[HSE06] C8CrMo3W4 (Amm2), neutral molybdenum-site vacancy (site 3 of 3), calculated in a cell of 32 atoms: DOS within ~0.4 eV of EF = 0.203 states/eV per atom
[PBEsol] Al6Ti (C2/m): cell volume per atom = 16.2 Å³/atom
[r2SCAN+rVV10] Ba3Fe2InO9 (P-3m1): DOS within ~0.4 eV of EF = 0.142 states/eV per atom, spin polarisation in the vicinity of the Fermi level = 60.18 %, largest on-site spin moment = 3.010 Bohr magnetons
[r2SCAN-L] NaCl-type plutonium arsenide: DOS within ~0.2 eV of EF = 1.844 states/eV per atom, Fermi velocity averaged over the Fermi surface = 1.147 10⁵ m/s, spin polarisation in the vicinity of the Fermi level = 96.79 %, largest on-site spin moment = 4.947 Bohr magnetons [experiment: ordered moment 0.75 μB (for Pu, at a low temperature, by neutron diffraction, on a single crystal)]